{"compound": "Mo6AgSe8", "space_group": "R-3", "system": "(10-11) surface plane", "method": "DFT (r2SCAN)", "DFT-r2SCAN adsorption energy of atomic hydrogen [eV]": 0.14, "adsorption energy of OH calculated with the r²SCAN functional [eV]": 0.02, "r2SCAN adsorption energy of H relative to that of OH [eV]": 0.12}
{"compound": "zircon-type terbium vanadate", "method": "DFT (r2SCAN)", "volume [Å^3/atom]": 13.4, "experiment": "volume 13.44 Å³/atom (diffraction)"}
{"compound": "Li2Se2", "space_group": "P-1", "method": "r2SCAN+rVV10", "mass per unit volume [g/cm³]": 3.44, "energy above the lowest-energy combination of other phases [meV/atom]": 56, "cohesion energy [eV atom⁻¹]": 3.17}
{"compound": "ReBe8Sn3Si4P16", "space_group": "I-4", "method": "DFT (r2SCAN)", "volume [Å^3/atom]": 18.0}
{"compound": "Cu2CeLiP2", "space_group": "P-3m1", "method": "DFT (r2SCAN)", "remark": "the magnetic order is undecided", "net magnetic moment μ [μ_B/atom]": 0.16}
{"compound": "ThW2Si2C", "space_group": "P4/mmm", "method": "r2SCAN+rVV10", "mass per unit volume [g/cm³]": 11.62, "energy above the lowest-energy combination of other phases [meV/atom]": -29, "cohesion energy [eV atom⁻¹]": 7.20, "density of states at the Fermi level [per eV per atom]": 0.39}
{"compound": "Al3Co6Fe", "space_group": "P2_1/m", "system": "(010) surface plane", "method": "DFT (r2SCAN)", "E_vac − E_F [eV]": 4.81}
{"compound": "Sr2CdZn3", "space_group": "Cm", "method": "DFT (r2SCAN)", "formation energy [eV atom⁻¹]": -0.27}
{"compound": "TbSeO3Cl", "space_group": "Pnma", "method": "r2SCAN+rVV10", "volume [Å^3/atom]": 18.2}
{"compound": "pyrochlore Ru2Eu2O7", "method": "DFT (r2SCAN)", "formation energy [eV atom⁻¹]": -2.16}
{"compound": "NH4PbCl3", "space_group": "Pna2_1", "system": "treated as non-magnetic", "method": "r2SCAN+rVV10", "formation energy [eV atom⁻¹]": -0.94}
{"compound": "Eu4SrO5", "space_group": "I4/m", "method": "DFT (r2SCAN)", "maximum local moment m_max [μB]": 6.65, "saturation magnetization [T]": 2.00, "abs(P(E_F)) [%]": 87, "energy of the lowest non-ferromagnetic order relative to the ferromagnetic state [meV per magnetic atom]": 30}
{"compound": "Li2GeO3", "space_group": "Cmc21", "method": "HSE06+D3", "net magnetic moment μ [μ_B/atom]": 0.00}
{"compound": "Cu3Au-type Pt3Sc", "method": "DFT (PBEsol)", "net magnetic moment μ [μ_B/atom]": 0.00}
{"compound": "Zn6Ca5", "space_group": "Cmmm", "method": "DFT (r2SCAN)", "mass per unit volume [g/cm³]": 3.59, "energy above the lowest-energy combination of other phases [meV/atom]": 13, "cohesion energy [eV atom⁻¹]": 2.01, "density of states at the Fermi level [per eV per atom]": 0.78}
{"compound": "Hf3Ni5", "space_group": "Cmcm", "method": "DFT (r2SCAN)", "mass per unit volume [g/cm³]": 11.98, "cohesion energy [eV atom⁻¹]": 5.75, "density of states at the Fermi level [per eV per atom]": 0.63}